Zn2Au3AgPd4 [Amm2]; PET-OMAD-S (machine-learned potential); V/N 15.1 Å3/atom
Mo4WCr7V2Ta2 [I-42m]; DFT-r2SCAN; V/N 13.8 Å3/atom
TiPt [P4/mmm]; MEAM (force field); V/N 15.8 Å3/atom [experimental value: TiPt (Pm-3m): volume 16.26 Å³/atom (diffraction)]
Na6OTe2 [P-3m1]; DFT-PBEsol; V/N 23.0 Å3/atom
AlCl3 [R-3]; HSE06+D3; V/N 23.1 Å3/atom [experimental value: AlCl3 (C2/m): volume 22.09 Å³/atom (diffraction)]
SnIrFe6 [C2/m]; DFT-PBEsol; V/N 12.6 Å3/atom
In2Hf6S [Fm-3m]; DFT-PBEsol; V/N 21.0 Å3/atom
Mo13Ta3 [Pm-3m]; DFT-HSE06; V/N 15.8 Å3/atom
BeO [F-43m]; SevenNet-0 (machine-learned potential); V/N 7.0 Å3/atom [experimental value: BeO (P63mc): volume 6.90 Å³/atom (diffraction)]
FeCr4 [C2/m]; MACE-MPA-0 (machine-learned potential); V/N 11.8 Å3/atom
CsRb2In9 [I-4m2]; PET-MAD-S 1.6 (machine-learned potential); V/N 34.5 Å3/atom
matlockite-type BaFI [P4/nmm]; DFT-PBEsol; V/N 28.0 Å3/atom [experimental value: volume 28.74 Å³/atom (diffraction)]
Pt5W [R32]; DFT-PBEsol; V/N 15.0 Å3/atom
Bi2MgCa [P4/nmm]; DFT-PBEsol; V/N 28.7 Å3/atom
Ga3Ag2Y2 [C2/m]; PET-MAD-S 1.6 (machine-learned potential); V/N 20.1 Å3/atom
Pt5Cu [Pm]; PET-MAD-S 1.6 (machine-learned potential) (remark: doubtful); V/N 15.0 Å3/atom
Pb2Cs2STe2 [C2/m]; DFT-r2SCAN; V/N 44.5 Å3/atom
Sc4Pb5Ge3 [Cm]; DFT-HSE06; V/N 23.1 Å3/atom
TaPd3 [P63/mmc]; DFT-PBEsol; V/N 15.0 Å3/atom [experimental value: TaPd3 (I4/mmm): volume 15.01 Å³/atom (diffraction)]
SnGaPdSc3 [I4/mmm]; r2SCAN+D3(BJ); V/N 19.5 Å3/atom
PbHfSr2O6 [P21/c]; DFT-PBEsol; V/N 14.0 Å3/atom
ordered CuGa2PSe0.5S1.5 [C2]; r2SCAN+D3(BJ)-ATM; V/N 19.5 Å3/atom
Al4Pt2Ru [C2/m]; DFT-PBEsol; V/N 15.0 Å3/atom
ZnAg2Ca2 [C2/m]; DFT-r2SCAN; V/N 23.7 Å3/atom
RhTlFr2F6 [Fm-3m]; r2SCAN+SOC; V/N 20.1 Å3/atom
AlNiRuMg [F-43m]; SevenNet-l3i5 (machine-learned potential); V/N 13.6 Å3/atom
InFe3 [P63/mmc]; DFT-PBEsol; V/N 13.3 Å3/atom
Cs2PbCl2IBr [Fmm2]; BEEF-vdW; V/N 46.0 Å3/atom
Sc2HfB6 [P6/mmm]; DFT-r2SCAN; V/N 10.0 Å3/atom
Pt3MnO8 [R-3m]; DFT (LDA) (remark: not the ground state); V/N 11.2 Å3/atom
HfZnN2 [Fdd2]; DFT-HSE06; V/N 13.5 Å3/atom
Ni3Cu [R-3m]; PET-OMat-S (machine-learned potential); V/N 11.0 Å3/atom